Computed values

## Pb3Sn2Se2Te3 (space group R3m)
PET-OMat-S (machine-learned potential) results
compression modulus: 33 GPa

## MnGaGe (space group P4/nmm), Ni substituting for Ga, 1 in 8
PBEsol results
near-Fermi-level density of states (DOS, window half-width ≈ 0.4 eV): 0.496 states/eV per atom
spin polarisation in the vicinity of the Fermi level: -22.63 %
maximum spin magnetic moment on a single atom: 2.047 μ_B

## Pt3Ag2 (space group R-3m), (10-11) surface, 7.2 Å film
vdW-DF-C09 results
work function: 5.16 eV

## rock salt InSe (001) (space group Fm-3m), film thickness 14.5 Å
PBEsol results
calculated band gap E_g: 0.00 eV
observed: bulk InSe (R3m): band gap 1.35 eV (at an unstated temperature, from exciton peaks in transmission)

## TiIrGe (space group Pnma), neutral V_Ti, supercell size: 24 atoms, reference: pure elements
PBEsol results
ΔE_f: 2.82 eV

## Li3Al2GaS6 (space group Cm)
PBEsol results
mass density: 2.678 g/cm³
avg. NN distance r_NN: 2.401 Å
a-axis length: 6.104 Å
unit-cell edge length b: 10.57 Å
unit-cell parameter c: 6.795 Å
lattice angle β of the conventional cell: 107.6 degrees

## TaNiSi (space group Pnma), neutral Si_Ni, supercell of 24 atoms
r2SCAN results
average outward movement of the atoms coordinating the defect site: 0.109 Å
greatest distance moved by any host atom: 0.272 Å

## Pd2AuZn6 (space group P-62m)
TM results
remark: doubtful: it includes the strain energy of another functional's geometry
ΔH_f: -0.27 eV per atom

## InSb2Te4, neutral Te_In in a sheet, supercell of 28 atoms
r2SCAN results
z_max − z_min of the atomic positions: 11.34 Å
average outward movement of the atoms coordinating the defect site: 0.064 Å
greatest distance moved by any host atom: 0.329 Å

## Ca4Ir (001) (space group I4_1/amd), film thickness 6.1 Å
PBEsol results
surface energy: 0.54 J m⁻²

## Pb6SnSe4Te3 (space group Cm), Bi_Pb (site 3 of 6), 1/18 substitution
r2SCAN results
calculated maximum bandgap in the neighbourhood of the Fermi energy: 0.431 eV
calculated energy of the lowest unoccupied state relative to the highest occupied state: 0.000 eV

## Sr4GeTeI2 (space group P2/m), Sb substituting for Ge, 1 in 4
HSE06 results
substitution energy E_sub: -1.09 eV

## Ti6V2FePt3N3 (space group C2/m)
rMS-RPBEl results
spin polarisation in the vicinity of the Fermi level: 16.61 %
maximum spin magnetic moment on a single atom: 1.579 μ_B

## Ta4Mn5Al (space group P4/mmm), neutral V_Al, supercell of 40 atoms
SOGGA results
near-Fermi-level density of states (DOS, window half-width ≈ 0.4 eV): 0.677 states/eV per atom
spin polarisation in the vicinity of the Fermi level: -29.26 %

## Th2Ge (101) (space group I4/mcm), film thickness 11.6 Å
PBEsol results
work function: 3.09 eV

## YScInN3 (space group C2), neutral Sc-on-Y antisite (site 2 of 2), 48-atom cell, from the pure elements
LDA results
remark: doubtful: it includes the strain energy of another functional's geometry
ΔE_f: -0.07 eV

## ZnSnF6 (space group R-3), Ga_Sn, 1/4 substitution
vdW-DF2 results
total spin magnetic moment of the cell: 1 μ_B
maximum spin magnetic moment on a single atom: 0.131 μ_B

## V2ZrCrN4 (space group Pmmm)
PBEsol results
remark: doubtful
net magnetization: 0.05 Bohr magnetons per atom

## LaRhAsO (space group P4/nmm), neutral V_As, supercell of 32 atoms
PBEsol results
near-Fermi-level density of states (DOS, window half-width ≈ 0.4 eV): 0.355 states/eV per atom

## Hf3Ta4C7 (space group R-3m), B substituting for C (site 4 of 4), 14.3% B
HSE06 results
near-Fermi-level density of states (DOS, window half-width ≈ 0.4 eV): 0.206 states/eV per atom

## CaMg2PAs (space group P3m1), neutral V_Mg (next to 1 As and 3 P), supercell of 30 atoms
PBEsol results
remark: doubtful
total spin magnetic moment of the cell: 0.290 μ_B
maximum spin magnetic moment on a single atom: 0.023 μ_B

## CaMgAsO4F (space group C2/c), Ge substituting for As, 1 in 4
LDA results
calculated maximum bandgap in the neighbourhood of the Fermi energy: 3.819 eV
calculated energy of the lowest unoccupied state relative to the highest occupied state: 0.346 eV

## Pt12Ni3Cu (space group P4/mmm), Ag_Pt (site 3 of 5), 8.33% Ag-doped
PBEsol results
remark: doubtful
total spin magnetic moment of the cell: 3.15 μ_B

## Cu2Nb8O21 (space group C2/m), Ge substituting for O (site 3 of 8), 1 in 21
r2SCAN results
substitution energy E_sub: 8.28 eV

## PdSnS (space group P213), neutral S-on-Pd antisite, 24-atom cell, from the pure elements
HSE06 results
remark: doubtful: it includes the strain energy of another functional's geometry
ΔE_f: 1.31 eV

## Sr3Ta2O7 (space group I4/mmm)
optPBE-vdW results
near-Fermi-level density of states (DOS, window half-width ≈ 0.4 eV): 0.222 states/eV per atom

## HfTi9Ge6 (space group P312), neutral Hf_Ti (site 1 of 4), supercell size: 32 atoms, reference: pure elements
PBEsol results
ΔE_f: -0.11 eV

## TiMnFe4 (space group F-43m), Nb_Ti, 1/4 substitution
AM05 results
remark: doubtful
near-Fermi-level density of states (DOS, window half-width ≈ 0.4 eV): 0.845 states/eV per atom
spin polarisation in the vicinity of the Fermi level: 11.03 %
total spin magnetic moment of the cell: 42.17 μ_B
maximum spin magnetic moment on a single atom: 3.360 μ_B

## SrCd2Ge2 (space group I4/mmm), (100) surface, 4.5 Å film
HISS results
remark: doubtful: it includes the strain energy of another functional's geometry
surface energy: 0.71 J m⁻²

## Mg4ZnGa (space group P4/mmm)
r2SCAN results
ΔH_f: -0.06 eV per atom

## Ti5In (space group P-62m)
PBEsol results
compression modulus: 119 GPa

## Ti2Ni (010) (space group Cmcm), film thickness 8.6 Å
r2SCAN results
avg. NN distance r_NN: 2.492 Å
slab thickness between the outermost nuclei: 8.180 Å
minimum distance between any two atoms: 2.304 Å